Calculated properties

compound & space group & functional & result & experiment \\
\hline
BiSbO3 & Pna21 & PBEsol & mean atomic volume 17 A^3/atom & - \\
hexagonal LaCl3 & P63/m & an optimally tuned hybrid with spin-orbit coupling & computed band gap 7.2 eV & band gap 7.0 eV \\